Calculated properties

1. Co₃Al (Fm3̄m): MS-PBEl (remark: doubtful: it includes the strain energy of another functional's geometry) enthalpy of formation -0.3 eV per atom
2. alpha-PbO2-type SnO₂ (Pbcn): GGA-PBEsol (remark: doubtful: two programs disagree under PBEsol) spectral reflectance at 589 nm 15.53 %, real refractive index (589 nm) 2.286, k at 193 nm 0.729 [experimental value: SnO2 (cassiterite, P42/mnm): refractive index 1.9968 (at 589 nm, anisotropic crystal)]
3. Ti₂ON (P4/mmm): PBEsol+DMFT long-time d-shell moment in the paramagnet (maximum over sites) 0.213 μB, maximum short-time (τ = 0) d-shell moment 1.510 μB, effective mass enhancement 1.321
4. Y₂SnGe (Amm2), 3 + 3 superlattice: HSE density of states within about 0.4 eV of the Fermi energy 0.424 states/eV per atom
5. NiAl₂ (Fm3̄m): EAM (force field) mean atomic volume 17 Å3/atom
6. NiPdAl (P4/nbm), 2 + 2 superlattice: MACE-MPA-0 (machine-learned potential) mean atomic volume 14 Å3/atom
7. Ir₄GaSn₂Pb (P6̄m2), 1 + 1 superlattice: MS2 density of states within about 0.4 eV of the Fermi energy 0.471 states/eV per atom
8. Li₂MnCl₄ (Cmmm): HISS max. atomic spin moment ms 4.611 μB
9. CsKBa₂Sb₂ (P3̄m1), 1 + 1 superlattice: TPSS hole effective mass mh* harmonically averaged over directions 0.174 m0
10. Zr3In (Pm-3n): GGA-PBEsol mean atomic volume 22 Å3/atom [experimental value: Zr3In (Pm-3m): volume 22.18 Å³/atom (diffraction)]
11. BiInAsP (R3m), 4 + 4 superlattice: GGA-PBEsol enthalpy of formation 0.1 eV per atom
12. W₂IrCo (P4/mmm): PET-OMat-S (machine-learned potential) enthalpy of formation -0.1 eV per atom
13. HfZrNi₂Si₂Ge₂ (Pm), 2 + 2 superlattice: MACE-MPA-0 (machine-learned potential) arithmetic mean of the Voigt and Reuss shear moduli 77.62 GPa, E_Hill 192.3 GPa, ν_VRH 0.239, polycrystalline P-wave velocity 5.385 km/s, vt (polycrystal) 3.155 km/s, Debye temperature ΘD from the average sound velocity 416.2 K
14. W2C (Pbcn): OFR2 density of states within about 0.4 eV of the Fermi energy 0.484 states/eV per atom
15. BaSrGa₆Al₂ (Pmn2₁), 2 + 2 superlattice: mBEEF theoretical band gap 0.0 eV
16. Am₂O₂BrCl (P4mm), 1 + 1 superlattice: HSE max. atomic spin moment ms 5.974 μB
17. NbTiMoCo (P4mm): r²SCAN lattice parameter a 3.128 angstrom, c 6.102 angstrom, mass density 8.221 g/cm³, average nearest-neighbor distance 2.675 angstrom, average distance from Mo to its 14 nearest neighbors 2.876 angstrom
18. AlGaN2 (P3m1), 1 + 1 superlattice: HSE theoretical band gap 4.3 eV
19. YTaN₂ (P6₃/mmc): LDA density of states within about 0.4 eV of the Fermi energy 0.053 states/eV per atom
20. Fe₃Pd₂Pt₂Ni (I4mm), 1 + 1 superlattice: HSE12 theoretical band gap 0.0 eV
21. Mn2SSe2, sheet: MACE-MPA-0 (machine-learned potential) (remark: doubtful: it includes the strain energy of another functional's geometry) enthalpy of formation -0.5 eV per atom
22. TiCo (Pm3̄m): GGA-PBEsol enthalpy of formation -0.4 eV per atom [experimental value: formation enthalpy -82.6 kJ/mol (298 K, direct synthesis calorimetry)]
23. Mg₃ZnSeSTe₂ (Pmm2), 1 + 1 superlattice: r²SCANh theoretical band gap 2.5 eV
24. Au₄Ni (I4/mmm): BEEF-vdW (remark: doubtful: the average over energy may be far from the value at the Fermi level itself, and can even change the other way) density of states within about 0.4 eV of the Fermi energy 0.683 states/eV per atom